Compound; Symmetry; Case; Method; Remark; Highest-frequency Γ mode without LO–TO splitting [cm^-1]; experiment
NbTaSe₅; #38; -; PET-OMat-S (machine-learned potential); without LO-TO splitting; 238; -
Cd₃Y; #225; at 2 GPa; PBEsol; without LO-TO splitting; 170; -
NbHf₂; #164; -; PET-OMat-S (machine-learned potential); without LO-TO splitting; 189; -
Zn4GeS6; Cc; -; MACE-MPA-0 (machine-learned potential); without LO-TO splitting; 435; -
cubic lanthanum(III) hydride; -; +0.5% uniaxial strain along [110]; MACE-MPA-0 (machine-learned potential); without LO-TO splitting; 958; -
Ni3AlBi; P-6m2; -; MACE-MPA-0 (machine-learned potential); without LO-TO splitting; 287; -
ordered TiS₀.₅Se₁.₅; #156; -; GFN1-xTB (tight binding); "doubtful: it relaxed to a cell whose proportions differ from the given one's by over 8%; without LO-TO splitting"; 302; -
Mg4CdZnO6; P-3m1; -; PBEsol; without LO-TO splitting; 642; -
Zr2Rh; I4/mcm; -1.5% biaxial strain in the (001) plane; PET-OMat-S (machine-learned potential); without LO-TO splitting; 206; -
HgMg3S2Te2; P3m1; -; PET-OMat-S (machine-learned potential); without LO-TO splitting; 345; -
gamma-trisilicon tetranitride; #227; -; PBEsol; without LO-TO splitting; 954; Si3N4 (P63/m): highest zone-centre phonon 1047 cm⁻¹ (Raman)
InSc2F9; Cmmm; -; PBEsol; without LO-TO splitting; 626; -
HfGeSi₂O₈; #119; -; PBE; without LO-TO splitting; 1030; -
Cu2MnPbS4; I-42m; -; MACE-MPA-0 (machine-learned potential); without LO-TO splitting; 311; -
wurtzite zinc monosulfide; #186; +1.5% uniaxial strain along [0001]; PBEsol; without LO-TO splitting; 329; unstrained ZnS (F-43m): highest zone-centre phonon 277.5 cm⁻¹ (16 K, Raman scattering)
PbSc2Te4; R-3m; -; r²SCAN+rVV10; without LO-TO splitting; 240; -